First-principles data

We ran r2SCAN on Fe2UO6 (P42/mnm) and found that its largest atomic magnetic moment is 3.83 μ_B, its saturation magnetization is 0.00 T and its ferromagnetic stabilization energy relative to the lowest competing magnetic order is -183 meV per magnetic atom. When MnVReO7 (R3) is calculated with r2SCAN+U, the density ρ is 3.55 g/cc and the energy above the convex hull of competing phases is 80 meV atom⁻¹. We ran HSE06 on aluminum oxyfluoride (Pmn21) and found that its computed lowest direct bandgap is 6.47 eV. We ran r2SCAN on HfNbGaC (R3m) and found that its bulk elastic modulus is 166 GPa. When Na2S2O6 (Pnnm) is calculated with PBE, the net magnetization is 0.00 μ_B/atom. When the (110) surface of La3Mg (Pm-3m) is calculated with r2SCAN, the surface energy per unit area is 0.91 J/m^2. We ran r2SCAN on LiV3O6 (P-1) and found that its ΔE_f is -2.55 eV atom⁻¹. We ran PBE on TmPt (Pm-3m) and found that its density ρ is 14.75 g/cc, its energy above the convex hull of competing phases is 54 meV atom⁻¹ and its electronic DOS g(E_F) is 0.51 per eV per atom. When Lu2WO6 (P312) is calculated with r2SCAN, the density ρ is 8.99 g/cc, the energy above the convex hull of competing phases is 108 meV atom⁻¹ and the crystal binding energy relative to isolated atoms is 6.92 eV atom⁻¹. We ran r2SCAN+rVV10 with independent particles and HSE06's gap, at long wavelengths on Cs2KAlAs2 (Ibam) (gap: HSE06, wavelength: 589, thickness: 500) and found that its index of refraction n(λ → ∞) at the independent-particle level is 2.52 and its independent-particle birefringence Δn in the long-wavelength limit is 0.087. We ran r2SCAN+rVV10 on Ag5Au3Hg4P8 (P2/m) and found that its modulus of elasticity in shear is 19 GPa and its tensile modulus is 53 GPa. We ran HSE06 on CoVO(AsO4) (C2/c) and found that its computed band gap is 2.62 eV. When LaIrGa2 (Cmcm) is calculated with r2SCAN, the ΔE_f is -0.79 eV atom⁻¹. When Fe3V3Mo2O18 (P21/m) is calculated with r2SCAN (remark: the magnetic order is undecided), the largest atomic magnetic moment is 3.87 μ_B, the saturation magnetization is 0.00 T and the ferromagnetic stabilization energy relative to the lowest competing magnetic order is -11 meV per magnetic atom. We ran PBE on Sb2O3 (Fd-3m) and found that its computed lowest direct bandgap is 3.59 eV. When Sb2O3 (Pccn) is measured, the band gap is 3.32 eV (powder, UV-Vis diffuse reflectance). When LaRh3Pb2 (P6/mmm) is calculated with r2SCAN, the net magnetization is 0.00 μ_B/atom. When KCrF3 (I4/mcm) is calculated with r2SCAN+rVV10, the density ρ is 3.43 g/cc and the crystal binding energy relative to isolated atoms is 4.37 eV atom⁻¹. We ran r2SCAN+rVV10 on NaCu4As2 (R-3m) and found that its density ρ is 6.38 g/cc, its crystal binding energy relative to isolated atoms is 3.58 eV atom⁻¹ and its electronic DOS g(E_F) is 0.28 per eV per atom. When CsAlF4 (P-62m) is calculated with r2SCAN, the density ρ is 4.07 g/cc, the energy above the convex hull of competing phases is -15 meV atom⁻¹ and the crystal binding energy relative to isolated atoms is 4.95 eV atom⁻¹. We ran GW (G0W0@HSE06) on CdInAlTe4 (I-4) (start: HSE06) and found that its computed band gap is 2.58 eV. When Zr4CuHg3 (I4/mmm) is calculated with PBE, the density ρ is 10.42 g/cc, the crystal binding energy relative to isolated atoms is 3.74 eV atom⁻¹ and the electronic DOS g(E_F) is 1.08 per eV per atom. We ran r2SCAN on NiFe2WN4 (I-42m) and found that its ΔE_f is -0.19 eV atom⁻¹. When Ti2Nb7Cu (R-3m) is calculated with r2SCAN, the density ρ is 7.86 g/cc, the energy above the convex hull of competing phases is 66 meV atom⁻¹, the crystal binding energy relative to isolated atoms is 5.80 eV atom⁻¹ and the electronic DOS g(E_F) is 0.99 per eV per atom. When KCa2(HPO4)(H2PO4)3·2H2O (P1) is calculated with r2SCAN, the density ρ is 2.37 g/cc, the energy above the convex hull of competing phases is 1 meV atom⁻¹ and the crystal binding energy relative to isolated atoms is 4.63 eV atom⁻¹. When NaSn2I5 (I4/mcm) is calculated with r2SCAN+rVV10, the computed band gap is 1.53 eV. We ran r2SCAN+rVV10 on barium hydride (P4/nmm) and found that its net magnetization is 0.00 μ_B/atom. We ran PBE on AuTaTe3 (Cmcm) and found that its density ρ is 9.63 g/cc, its energy above the convex hull of competing phases is 70 meV atom⁻¹, its crystal binding energy relative to isolated atoms is 3.89 eV atom⁻¹ and its electronic DOS g(E_F) is 0.148 per eV per atom. We ran r2SCAN on BaTlPb (P3m1) and found that its net magnetization is 0.00 μ_B/atom. When K2LaIrO6 (Fm-3m) is calculated with r2SCAN, the cell volume per atom is 15.4 Å³ per atom. When Li2SiN2 (P212121) is calculated with r2SCAN, the cell volume per atom is 9.6 Å³ per atom. When NiZr2NbTe6 (P-1) is calculated with r2SCAN, the energy above the convex hull of competing phases is 41 meV atom⁻¹ and the electronic DOS g(E_F) is 0.37 per eV per atom. We ran r2SCAN+rVV10 on MgTi2S4 (R3m) (remark: the magnetic order is undecided) and found that its largest atomic magnetic moment is 0.77 μ_B, its saturation magnetization is 0.00 T, its absolute DOS spin polarization at E_F is 0.0 % and its ferromagnetic stabilization energy relative to the lowest competing magnetic order is 0.0 meV per magnetic atom.